Computed values

We ran PBE on monoclinic NbCr2RuCN (space group Pm) (+2% biaxial strain in the (001) plane) and found that its mean density of states in a window of roughly ±0.4 eV centred on EF is 0.717 states/eV per atom, its energy difference ΔE with respect to the unstrained lattice is 10.98 meV atom⁻¹ and its average in-plane stress (tensile positive) is 7.452 GPa.
When orthorhombic Al3P5N8 (space group Pmm2) is calculated with LAK, the mean density of states in a window of roughly ±0.4 eV centred on EF is 0.234 states/eV per atom.
When trigonal SnSi5C3Ge3 (space group P3m1) is calculated with GFN1-xTB (tight binding), the mean density of states in a window of roughly ±0.4 eV centred on EF is 0.113 states/eV per atom, the G_VRH is 41.50 GPa, the modulus of elasticity (Hill average) is 109.6 GPa, the single-crystal elastic constant C11 is 161.1 GPa, the single-crystal elastic constant C12 is 59.12 GPa and the single-crystal elastic constant C13 is 67.85 GPa.
We ran MS2 on orthorhombic NbHf7Si8 (space group Pmmm) and found that its mean density of states in a window of roughly ±0.4 eV centred on EF is 0.486 states/eV per atom.
When hexagonal Cu2In2O5 (space group P63/mmc) is calculated with PBE, the mean density of states in a window of roughly ±0.4 eV centred on EF is 0.514 states/eV per atom, the spin polarisation of the electronic states near the Fermi level is -61.26 % and the maximum local spin moment is 0.589 μ_B.
When trigonal ZrMo2ReS8 (space group P3m1) is calculated with LDA (remark: doubtful), the mean density of states in a window of roughly ±0.4 eV centred on EF is 0.294 states/eV per atom and the spin polarisation of the electronic states near the Fermi level is 4.05 %.
When hexagonal W3SnSe6Te2 (space group P-6m2) is calculated with PBEsol, the mean density of states in a window of roughly ±0.4 eV centred on EF is 0.249 states/eV per atom.
We ran PBEsol on orthorhombic Mn2PtGa (space group Pmmm) (+2% uniaxial strain along [010]) and found that its mean density of states in a window of roughly ±0.4 eV centred on EF is 0.804 states/eV per atom, its maximum local spin moment is 3.072 μ_B, its energy difference ΔE with respect to the unstrained lattice is 2.383 meV atom⁻¹ and its tension-positive uniaxial stress is 2.978 GPa.
We ran PW91 on Zr5TiN6 (space group C2/m) and found that its mean density of states in a window of roughly ±0.4 eV centred on EF is 0.365 states/eV per atom.
When Co6TiSiGe5 (space group P6mm) is calculated with LDA, the mean density of states in a window of roughly ±0.4 eV centred on EF is 0.786 states/eV per atom and the maximum local spin moment is 0.000 μ_B.
We ran PBEsol on rhombohedral LaNi3 (space group R-3m) (+1% biaxial strain in the (0001) plane, other dimensions held) (remark: doubtful) and found that its mean density of states in a window of roughly ±0.4 eV centred on EF is 0.843 states/eV per atom.
When orthorhombic Nb3WO8 (space group Cmmm) (at 9 GPa) is calculated with rSCAN, the mean density of states in a window of roughly ±0.4 eV centred on EF is 0.404 states/eV per atom.
When monoclinic LiZnGa2 (space group P2/m) is calculated with PBEsol, the mean density of states in a window of roughly ±0.4 eV centred on EF is 0.283 states/eV per atom.
When tetragonal InLiO (space group P-42m) is calculated with PBE, the mean density of states in a window of roughly ±0.4 eV centred on EF is 0.274 states/eV per atom.
When trigonal PtSSe (space group P3m1) (+2% uniaxial strain along [1-100]) is calculated with optB88-vdW, the mean density of states in a window of roughly ±0.4 eV centred on EF is 0.207 states/eV per atom.
When TaW3Mo2N6 (space group P3m1) is calculated with PBEsol, the mean density of states in a window of roughly ±0.4 eV centred on EF is 0.488 states/eV per atom.
When monoclinic NbW3S7Se (space group Cm) (-1% uniaxial strain along [100]) is calculated with PBE+D3(BJ), the mean density of states in a window of roughly ±0.4 eV centred on EF is 0.234 states/eV per atom, the energy difference ΔE with respect to the unstrained lattice is 0.517 meV atom⁻¹ and the tension-positive uniaxial stress is -0.738 GPa.
When tetragonal AgAuCo2In8 (space group P422) is calculated with PBE (remark: doubtful), the mean density of states in a window of roughly ±0.4 eV centred on EF is 0.666 states/eV per atom.
When hexagonal HfZrN2 (space group P-6m2) (+3% biaxial strain in the (0001) plane, other dimensions held) is calculated with PBE, the mean density of states in a window of roughly ±0.4 eV centred on EF is 0.254 states/eV per atom, the energy difference ΔE with respect to the unstrained lattice is 39.86 meV atom⁻¹ and the average in-plane stress (tensile positive) is 16.92 GPa.
When tetragonal potassium cobalt trifluoride (space group P4/mmm) is calculated with LDA, the mean density of states in a window of roughly ±0.4 eV centred on EF is 0.708 states/eV per atom and the maximum local spin moment is 2.497 μ_B. Measurements on it find an ordered moment of 3.33 μB (powder, for Co, neutron diffraction).
We ran PBEsol on monoclinic ZrTiCu2 (space group Cm) (+0.5% uniaxial strain along [001]) and found that its mean density of states in a window of roughly ±0.4 eV centred on EF is 1.021 states/eV per atom, its maximum local spin moment is 0.000 μ_B, its energy difference ΔE with respect to the unstrained lattice is -0.691 meV atom⁻¹ and its tension-positive uniaxial stress is -0.543 GPa.
When orthorhombic WHfV2O8 (space group Cmmm) (spins ferromagnetic) is calculated with vdW-DF, the mean density of states in a window of roughly ±0.4 eV centred on EF is 0.467 states/eV per atom, the spin polarisation of the electronic states near the Fermi level is 77.78 % and the maximum local spin moment is 1.481 μ_B.
We ran PBEsol on ZrSi5C2Ge4 (space group Pm) (remark: doubtful) and found that its mean density of states in a window of roughly ±0.4 eV centred on EF is 0.149 states/eV per atom.
We ran AM05 on tetragonal CaAgCoAs2 (space group I-4m2) (-0.5% biaxial strain in the (001) plane) and found that its mean density of states in a window of roughly ±0.4 eV centred on EF is 0.741 states/eV per atom and its maximum local spin moment is 1.136 μ_B.